DFT results

HSE run on rhombohedral LaAlO3, +2% uniaxial strain along [11-20], other dimensions held finished: computed bandgap = 5.09 eV; vs experiment: unstrained LaAlO3 (perovskite, R-3c): band gap = 5.6 eV
DSH run on Al4 As2 P1 Sb1 in P-42m, No. 111, +2.4% uniaxial strain along [110] finished: computed bandgap = 1.20 eV
WC run on Cd1 Mg1 P4 Si2 in I-4, No. 82 finished: computed bandgap = 1.38 eV
HISS run on Rb2BaThSe4 in P2/m finished: computed bandgap = 2.99 eV
DD-PBE0 run on Cs1 Na1 Te1 in P-6m2, No. 187 finished: computed bandgap = 2.99 eV
r2SCAN+D3(BJ) run on Hf1 I6 K2 in R-3, No. 148 finished: computed bandgap = 2.58 eV
r²SCAN run on Zr3C in R-3c finished: computed bandgap = 0.00 eV
LC-ωPBE run on C3 Ge2 in C2/m, No. 12, on the lattice of Si2C3 finished: computed bandgap = 6.76 eV
GGA-PBEsol run on Al3 As1 Sb2 in Imm2, No. 44, at 3 GPa finished: computed bandgap = 0.86 eV
r2SCANh run on Na1 Rb1 Sb2 Zn2 in P-3m1, No. 164 finished: computed bandgap = 1.54 eV
evGW0@PBEsol run on Cs2 Sn1 Te4 Zn1 in I-42m, No. 121 finished: computed bandgap = 2.06 eV
HSE run on cubic PbTiO3 in Pm-3m finished: computed bandgap = 2.72 eV
M06-2X run on 2H delafossite AgAlO2 finished: computed bandgap = 6.49 eV; vs experiment: AgAlO2 (Pna21): band gap = 2.95 eV (powder)
mTASK run on O4 Si1 Zn2 in I-42d, No. 122 finished: computed bandgap = 4.83 eV; vs experiment: O4 Si1 Zn2 (willemite, R-3): band gap = 5.4 eV
HSE run on InTaO4 in F-43m finished: computed bandgap = 5.78 eV
HISS run on Hf3 Mg1 P4 in Pm-3m, No. 221 finished: computed bandgap = 0.00 eV